{"compound": "Rb2CO3", "space_group": "P63/mcm", "method": "DFT-PBE", "calculated smallest direct gap [eV]": 3.635}
{"compound": "CsMnI3", "space_group": "P6_3/mmc, no. 194", "system": "neutral V_I, 30-atom cell, μi = μi(pure element)", "method": "DFT-PBE", "formation energy [eV]": 2.3}
{"compound": "β-TaNO", "system": "Ge_N, 1 of 8 replaced", "method": "DFT-PBE", "substitution energy [eV]": 7.2}
{"compound": "MgPtO2", "space_group": "R-3m, no. 166", "system": "neutral Pt_Mg, simulation box of 28 atoms", "method": "DFT-PBE", "density of states within about 0.4 eV of the Fermi level [states/eV per atom]": 0.629}
{"compound": "MnP-type CrP", "method": "DFT-PBEsol", "lattice constant a [Å]": 5.280, "lattice constant b [Å]": 3.017, "lattice constant c [Å]": 5.889, "density [g/cm³]": 5.875, "mean distance to the nearest neighbour [Å]": 2.284, "shortest distance between two atoms [Å]": 2.284, "experiment": "a = 5.36, b = 3.11, c = 6.02 Å (on the paper's own axes), density 5.46 g/cm³ (MnP type, powder, direct density measurement)"}
{"compound": "geversite (PtSb2)", "system": "neutral V_Pt, 24-atom cell, Sb-rich growth conditions", "method": "PET-MAD-S 1.6 (machine-learned potential)", "formation energy [eV]": 1.7}
{"compound": "Pd", "space_group": "Fm-3m, no. 225", "system": "(110) slab, 9.7 Å thick layer", "method": "revPBE", "remark": "doubtful: it includes the strain energy of another functional's geometry", "surface energy [J/m2]": 1.4, "experiment": "Pd (fcc, Fm-3m): mean surface energy 2.1 J/m²"}
{"compound": "ZrSnS2TeSe", "system": "sheet", "method": "DFT-PBE", "remark": "doubtful", "density of states within about 0.4 eV of the Fermi level [states/eV per atom]": 0.240}
{"compound": "MgZn5O6", "space_group": "Cm", "system": "neutral Zn vacancy (site 4 of 5), 24-atom cell, from the pure elements", "method": "BLYP", "remark": "doubtful: it includes the strain energy of another functional's geometry", "formation energy [eV]": 5.8}
{"compound": "Pt3Ag2Au", "space_group": "P4/mmm, no. 123", "method": "SCAN", "calculated band gap [eV]": 0.0}
{"compound": "TaSi3C4", "space_group": "P3m1, no. 156", "method": "PET-OMat-S (machine-learned potential)", "elastic constant C44 [GPa]": 72.69, "Poisson's ratio (Hill average)": 0.258, "longitudinal speed of sound in a polycrystal [km/s]": 7.873, "transverse speed of sound in a polycrystal [km/s]": 4.499, "elastic Debye temperature [K]": 660.7}
{"compound": "ordered In0.25Ga0.75P0.25Sb0.75", "space_group": "R3m, no. 160", "method": "PW91", "remark": "doubtful: it includes the strain energy of another functional's geometry", "formation energy [eV/atom]": -0.2}